Q: What does PET-OMat-S (machine-learned potential) give for Sn3Y [Fm-3m, cubic] (pressure: 3 GPa)?
A: The volume per atom is 26.6 A^3/atom.

Q: What does PBE give for Ge2CO6 [C222, orthorhombic] (lattice parameters set to Si2CO6 values) (remark: doubtful)?
A: The directional harmonic mean hole mass ⟨1/m_h*⟩⁻¹ is 2.946 m₀.

Task: estimate the r2SCAN+D3(BJ)-ATM result for A-La2O3 (-1% uniaxial deformation along [1-100]).
Answer: theoretical energy band gap 4.23 eV
In the lab, unstrained La2O3 (P-3m1) shows a band gap of 5.4 eV (single crystal, optical absorption edge).

Task: estimate the PBE result for ordered MnGa0.5Al0.5 [Pmmm, orthorhombic] (ferromagnetic (001) planes stacked antiferromagnetically).
Answer: density of states N(E) averaged over approximately E_F ± 0.4 eV 0.945 states/eV per atom, largest on-site spin moment 2.417 μ_B and energy referenced to the solution from a ferromagnetic initial guess 203.8 meV per Mn atom

Task: estimate the PBE result for Ta3Ni4B7 [Cmcm].
Answer: ΔH_f -0.56 eV atom⁻¹

Task: estimate the PBEsol result for ferroelectric TaLiO3 [R3c, rhombohedral] (+1.5% uniaxial deformation along [11-20]).
Answer: energy relative to the unstrained structure 1.498 meV/atom and applied uniaxial stress (σ > 0 for tension) 3.068 GPa

Q: What does MACE-MPA-0 (machine-learned potential) give for MnPbO3 [R-3c] (at 2.5 GPa)?
A: The volume per atom is 12.0 A^3/atom.

Q: What does PBE+D3(BJ) give for 2H-SnS2 [P-3m1, trigonal]?
A: The compression modulus is 36 GPa.
Measurements on SnS2 (P-3m1) find a bulk modulus of 27.9 GPa.

Q: What does PBEsol give for LiHTaNbO6 [R3, rhombohedral]?
A: The ΔH_f is -2.35 eV atom⁻¹.

Task: estimate the r2SCAN result for Na2CO3 [P63/mmc, hexagonal] (ε_biax = +4.5% in the (0001) plane, all other strains zero) (remark: doubtful).
Answer: directional harmonic mean hole mass ⟨1/m_h*⟩⁻¹ 2.467 m₀

Task: estimate the PBEsol result for ordered Sn0.5Si0.5O2 [Cmmm, orthorhombic] (pressure: 5 GPa).
Answer: theoretical energy band gap 2.32 eV

Task: estimate the PBE+U result for VZn2SeO7 [P21, monoclinic].
Answer: volume per atom 14.2 A^3/atom